tetragonal Zn2HgCdS4 [#111] by SOGGA → mean atomic volume 21.8 Å3/atom
trigonal SnNiAuIn [#156] by MACE-MPA-0 (machine-learned potential) → minimum optical phonon frequency ω_min at the Γ point (imaginary modes negative) 82.58 1/cm
tetragonal ZnPt3V2 [#123], +0.75% uniaxial strain parallel to [001] by DFT-PBEsol → average DOS within approximately ±0.2 eV of the Fermi level 0.597 states/eV per atom, strain energy 0.619 meV atom⁻¹, σ_uniaxial (tensile > 0) 2.001 GPa
orthorhombic SnO2 (tin dioxide) [#61] by r2SCAN+SOC → mean atomic volume 12.6 Å3/atom; vs measured: SnO2 (P42/mnm): volume 11.92 Å³/atom (diffraction)
monoclinic ZnCdMg2Se4 [#8], biaxial ε_∥ = -0.8%, (001) plane by DFT-PBEsol → static dielectric constant κ 8.7
orthorhombic InScN2 [#59], -3% uniaxial strain parallel to [001] by WC → calculated smallest direct gap 2.185 eV
rhombohedral InTl2YCl6 [#146] by DFT-PBEsol → C13 15.01 GPa, C33 14.25 GPa, C44 6.04 GPa, Hill-averaged Poisson ratio 0.396, speed of sound (longitudinal, polycrystalline) 2.291 km/s, polycrystalline shear wave velocity 0.952 km/s
orthorhombic ZnAs (zinc monoarsenide) [#61], -1.6% uniaxial strain parallel to [010] by DFT-r2SCAN → longest As bond length in the first coordination shell 2.665 Å, mean strain normal to the load axis 0.415 %